compound & symmetry & case & theory & remark & result & measured \\
\hline
ordered Ti$_{1.5}$Zr$_{0.5}$BiP & #187 & at 5 GPa & HSE06 & - & mean density of states in a window of roughly ±0.4 eV centred on E$_{F}$ 0.342 states/eV per atom & - \\
C$_{4}$H$_{8}$N$_{2}$O$_{3}$ & #4 & at 2 GPa & DSH & - & theoretical band gap 8.45 eV & C4H8N2O3 (P21) at ambient pressure: optical gap = 4.95 eV (powder, 300 K, optical absorption onset) \\
Mg$_{3}$Ag$_{4}$Al & #139 & on the lattice of Mg3Pd4Al & r2SCAN & - & mean density of states in a window of roughly ±0.2 eV centred on E$_{F}$ 0.199 states/eV per atom & - \\
BaGa$_{2}$GeO$_{6}$ & #148 & - & LDA & doubtful & harmonic average of the effective mass of holes over crystal directions 2.509 m₀ & - \\
GeRhF6 & R-3 & - & SevenNet-l3i5 (machine-learned potential) & - & V/N 12.7 Å³ per atom & - \\
Mo$_{2}$NbGe$_{2}$ & #127 & - & PBEsol & doubtful & mean density of states in a window of roughly ±0.2 eV centred on E$_{F}$ 0.840 states/eV per atom & - \\
ordered Mo$_{0.25}$W$_{0.75}$Te$_{2}$ & #44 & +2% biaxial strain in the (010) plane, other dimensions held & LAK & doubtful & harmonic average of the effective mass of holes over crystal directions 1.127 m₀ & - \\
RhGa$_{2}$Al$_{6}$ & #189 & - & HSE03+SOC & - & mean density of states in a window of roughly ±0.2 eV centred on E$_{F}$ 0.223 states/eV per atom & - \\
NbRu$_{2}$Cu & #123 & - & r2SCAN & - & mean density of states in a window of roughly ±0.2 eV centred on E$_{F}$ 0.958 states/eV per atom; average v$_{F}$ 3.402 10⁵ m/s & - \\
N-niobia & #12 & -1.2% biaxial strain in the (001) plane & PBEsol & - & conduction-band effective mass 0.66 m₀ & unstrained Nb2O5 (phase not stated): electron mass = 3 m_e (density-of-states) \\
CaZnGe$_{2}$O$_{6}$ & #148 & - & PBEsol & - & conduction-band effective mass 0.37 m₀ & - \\
SnMoSe$_{4}$ & #12 & - & LDA & - & mean density of states in a window of roughly ±0.2 eV centred on E$_{F}$ 0.610 states/eV per atom & - \\
SrVF$_{6}$ & #225 & on the lattice of SrMoF6 & PBEsol & - & bulk elastic modulus 33 GPa & - \\
Cd$_{4}$Cu$_{2}$S$_{5}$O & #12 & at 10 GPa & r2SCAN & - & theoretical band gap 0.00 eV & - \\
ordered MoTaS$_{1.5}$Te$_{2.5}$ & #156 & - & vdW-DF2 & - & formation energy from the elements -0.42 eV per atom & - \\
FeNi5Al & P4/mmm & - & r2SCAN & not the ground state & total magnetic moment per atom 0.11 μ_B/atom & - \\